PBEsol+DMFT predicts that a neutral B interstitial in HfCoAl2 (space group P4/mmm) (32-atom cell) has a largest lasting moment of a d shell in the paramagnet of 0.291 μB and a largest instantaneous moment of a d shell of 1.344 μB.

CHGNet 0.3.0 (machine-learned potential) predicts that MgSnCoF6 (space group P312) has a lowest optical phonon at the zone centre (negative if imaginary) of 16.10 cm⁻¹.

DFT-LDA predicts that a thin (100)-oriented layer of TiFePt2 (film thickness ca. 8 Å, Miller indices {110} referred to the underlying tetragonal lattice) (remark: doubtful) has a work function of 4.59 eV.

SCAN+rVV10 gives SrCaNCl (space group R3m) a mean electron mass of 0.57 m_e.

r2SCAN meta-GGA gives a sheet of CuB2C8N8 (remark: doubtful) a calculated widest gap near the Fermi level of 2.849 eV.

DFT (PBEsol) gives Rb4Na2BiAs (space group C2/m) a shear modulus (Hill average) of 7.71 GPa, a Young's modulus (Hill average) of 19.35 GPa, a highest zone-centre vibration of the computed cell of 148.9 cm⁻¹, an energy of mixing from Rb2NaBi and Rb2NaAs in the P63/mmc structure of 8.273 meV/atom, a Poisson's ratio (Hill average) of 0.254 and a longitudinal speed of sound in a polycrystal of 2.550 km/s.

r2SCAN meta-GGA predicts that the Ge_{Ga} defect in zinc selenogallate (space group P-42m) (1/8 substitution) has a net spin moment of the cell of 0.926 μB and a largest spin moment on one atom of 0.146 μB.

mBEEF predicts that a (001) film of BiAlO3 (about 10 Å thick (on the ordered crystal's own axes), with Y for the outermost Bi) has an ionization energy of 6.07 eV.

PBEsol+DMFT predicts that BaSr2Fe2PbO9 (space group P-3m1) has a calculated band gap of 0.00 eV.

SevenNet-0 (machine-learned potential) gives a (10-10) slab of MgZr6Bi2 (space group P-62m) (d_slab = 13.5 Å) a surface energy of 1.01 J/m2.

optB86b-vdW predicts that CrW5Pt2 (space group P-4m2) (remark: doubtful: it includes the strain energy of another functional's geometry) has an energy of formation of 0.02 eV/atom.

r2SCAN meta-GGA gives a (001) slab of LaPdIn2 (space group Cmcm) (d_slab = 14.9 Å) a calculated band gap of 0.00 eV.

DFT (PBEsol) predicts that Na2LaSbTe2S2 (space group P2/m) (remark: doubtful) has a hole mass (harmonic mean over directions) of 0.457 m_e.

SOGGA gives Mn4Al3Zn (space group I4/mmm) a calculated band gap of 0.00 eV.

MACE-MPA-0 (machine-learned potential) gives Y3GaS6 (space group Cmc21) a volume of 23.1 Å³/atom.

DFT (PBEsol) predicts that Mn3Ge (space group P63/mmc) has a density of states within about 0.4 eV of the Fermi level of 1.229 states/eV per atom, a spin polarisation near the Fermi level of 40.01 % and a largest spin moment on one atom of 1.462 μB. In experiments on it, the ordered moment is 2.4 μB (D0_19, for Mn, 77 K, composition Mn3.4Ge).

r2SCAN meta-GGA predicts that the Ni_{Pd} defect (10-fold site) in CaPd12 (space group P6/mmm) (1/36 substitution) has a substitution energy of -0.08 eV.

r2SCAN+D3(BJ) gives a sheet of VPt2SSe5 (space group Cm) (2 layers) a cleavage energy of 0.45 J/m2.

r2SCAN meta-GGA predicts that Nb4W3C3N4 (space group P3m1) has a density of states within about 0.4 eV of the Fermi level of 0.182 states/eV per atom.

r2SCAN meta-GGA gives a (111) slab of L12 MnPd3 (space group Pm-3m) (d_slab = 6.7 Å) a work function of 4.87 eV.

DFT-LDA predicts that the V_{Ga}⁰ defect (site 3 of 3) in Ga3Al2N4P (space group Cm) (relative to the pure elements, supercell of 30 atoms) (remark: doubtful: it includes the strain energy of another functional's geometry) has a defect formation energy of 2.76 eV.

LDA+SOC predicts that the V_{Si}⁰ defect (next to 3 C) in Si4C3Ge (space group Pmc21) (relative to the pure elements, supercell of 32 atoms) (remark: doubtful: it includes the strain energy of another functional's geometry) has a defect formation energy of 3.48 eV.

DFT-LDA gives a (11-20) slab of LiBa2CuP2 (space group P-6m2) (d_slab = 4.3 Å) an electron affinity of 1.97 eV.

r2SCAN meta-GGA predicts that a (001) slab of CoS2Cl2 (space group C2/m) (d_slab = 13.9 Å) (remark: doubtful: a missing or small moment may come from starting with too little spin, or none) has a work function of 6.04 eV.

HSE06 hybrid DFT predicts that the Si_{Al} defect (site 1 of 2) in RhNiAl2 (space group P4/mmm) (1/12 substitution) has a density of states within about 0.4 eV of the Fermi level of 0.376 states/eV per atom.

r2SCAN meta-GGA gives the In_{Al} defect in Ta5Al3C (space group P-31m) (1/18 substitution) a lattice constant a of 7.787 Å, a lattice constant c of 5.320 Å, a mean distance from the doped site to its 11 nearest neighbours of 2.886 Å and a change in volume per atom of 0.678 %.

DFT (PBEsol) gives the H_{i}⁰ defect in SrZn3Ga9 (space group P-1) (26-atom simulation cell) a density of states within about 0.4 eV of the Fermi level of 0.327 states/eV per atom.

DFT (PBEsol) predicts that ZrMnPt2 (space group I-4m2) has a net moment of 0.90 μB/atom.

r2SCAN meta-GGA predicts that Mn2FeNi (space group Cm) has a calculated band gap of 0.00 eV.

TPSS gives Au5Sn (space group C2/m) a volume of 18.3 Å³/atom. In the lab, Au5Sn (R32) shows a volume of 17.88 Å³/atom (diffraction).

DFT (PBEsol) predicts that the Lu_{Sc} defect (next to 8 Sc and 4 Zr) in MgSc4Zr (space group P4/mmm) (1/16 substitution) has a substitution energy of 0.09 eV.

HSE06 hybrid DFT predicts that O substituting for C in Mo3Al2C (space group P4132) (1 in 4) has a density of states within about 0.4 eV of the Fermi level of 0.517 states/eV per atom.